Simulation summary

Calculations on neutral antisite Bi on the Se sublattice (site 6 of 6) in a sheet of Bi$_3$SbSe$_6$ (20-atom cell) with PBE+D4 yield a calculated largest spacing between adjacent energy levels near the Fermi level of 0.562 eV and a calculated highest occupied to lowest unoccupied eigenvalue gap of 0.000 eV.

Calculations on Cd substituting for Ga in β-GaSe [P63/mmc] (1 in 16) with DFT-HSE06 yield a calculated largest spacing between adjacent energy levels near the Fermi level of 1.278 eV and a calculated highest occupied to lowest unoccupied eigenvalue gap of 0.000 eV. As measured, undoped GaSe (P63/mmc) has a band gap of 2.0 eV.

Calculations on gallium aluminum oxide (GaAl$_3$O$_6$) [R3] with PBEsol+D3(BJ) yield a calculated largest spacing between adjacent energy levels near the Fermi level of 5.050 eV and a calculated highest occupied to lowest unoccupied eigenvalue gap of 5.050 eV. In experiments on GaAl3O6 (alloy, R-3c), the band gap is 7.88 eV (film, XPS energy-loss onset).

With DFT-PBEsol, we obtain for a substitutional Fe impurity at the Si site (site 1 of 2) in LuNbO$_8$Si$_2$ [I$\bar{4}$m2] (1 in 6) a calculated largest spacing between adjacent energy levels near the Fermi level of 0.645 eV and a calculated highest occupied to lowest unoccupied eigenvalue gap of 0.130 eV.

Calculations on a neutral S vacancy (site 2 of 3) in Mo2S3Se [Pmn21] (24-atom cell) with PBE0@PBE yield a calculated largest spacing between adjacent energy levels near the Fermi level of 1.532 eV and a calculated highest occupied to lowest unoccupied eigenvalue gap of 1.532 eV. Experiment gives Mo2S3Se (alloy, P63/mmc) an optical gap of 1.79 eV (1 layer, photoluminescence).

With DFT-HSE06, we obtain for scandium gallium aluminum nitride (ScGa$_2$AlN$_4$) [P$\bar{4}$2m] a calculated largest spacing between adjacent energy levels near the Fermi level of 3.884 eV and a calculated highest occupied to lowest unoccupied eigenvalue gap of 3.884 eV.

With PBEsol+D3, we obtain for As$_5$Ga$_6$P [P3m1] a calculated largest spacing between adjacent energy levels near the Fermi level of 0.603 eV and a calculated highest occupied to lowest unoccupied eigenvalue gap of 0.603 eV.

With DFT-HSE06, we obtain for lutetium niobium vanadium oxide (Lu$_2$NbVO$_8$) [I$\bar{4}$] a calculated largest spacing between adjacent energy levels near the Fermi level of 4.327 eV and a calculated highest occupied to lowest unoccupied eigenvalue gap of 4.327 eV.

With DFT-HSE06, we obtain for rhombohedral antimony triiodide [R$\bar{3}$] a calculated largest spacing between adjacent energy levels near the Fermi level of 2.712 eV and a calculated highest occupied to lowest unoccupied eigenvalue gap of 2.712 eV. Measurements on SbI3 (R-3) find a band gap of 2.3 eV.

Calculations on neutral interstitial H in titanium tin oxide (TiSn$_3$O$_8$) [Cmmm] (24-atom cell) with DFT-PBEsol yield a calculated largest spacing between adjacent energy levels near the Fermi level of 2.130 eV and a calculated highest occupied to lowest unoccupied eigenvalue gap of 0.000 eV.

Calculations on magnesium zinc oxide (MgZn$_7$O$_8$) [Amm2] with DFT (LDA) yield a calculated largest spacing between adjacent energy levels near the Fermi level of 0.837 eV and a calculated highest occupied to lowest unoccupied eigenvalue gap of 0.837 eV.

Calculations on 2H-tungsten ditelluride [P6$_3$/mmc] with r²SCAN+rVV10 yield a calculated largest spacing between adjacent energy levels near the Fermi level of 0.880 eV and a calculated highest occupied to lowest unoccupied eigenvalue gap of 0.880 eV. Experimentally, WTe2 (1T' monolayer, Pmn21) has a band gap of 0.06 eV (monolayer, film, doped, ARPES).

With r²SCAN+D3(BJ), we obtain for a neutral vacancy on the S sublattice (site 1 of 3) in S$_3$SeSn$_2$ [P3m1] (24-atom cell) a calculated largest spacing between adjacent energy levels near the Fermi level of 0.628 eV and a calculated highest occupied to lowest unoccupied eigenvalue gap of 0.628 eV.

With DFT-PBEsol, we obtain for a substitutional As impurity at the Ge site (site 2 of 3) in Ge$_3$Si$_7$ [R3m] (1 in 9) a calculated largest spacing between adjacent energy levels near the Fermi level of 0.329 eV and a calculated highest occupied to lowest unoccupied eigenvalue gap of 0.000 eV. As measured, Si0.7Ge0.3 (alloy, amorphous) has an optical gap of 1.5 eV (film, hydrogenated (a-SiGe:H), Tauc plot).

Calculations on a substitutional Cd impurity at the Mg site in magnesium lutetium sulfide (MgLu$_2$S$_4$) [I4$_1$/amd] (1 in 4) with RPBE yield a calculated largest spacing between adjacent energy levels near the Fermi level of 1.710 eV and a calculated highest occupied to lowest unoccupied eigenvalue gap of 1.710 eV.

Calculations on BaMg2Bi2 [P-3m1] (under +1.5% of biaxial strain in the (0001) plane) with PBEsol+D3(BJ) yield a calculated largest spacing between adjacent energy levels near the Fermi level of 0.374 eV and a calculated highest occupied to lowest unoccupied eigenvalue gap of 0.374 eV.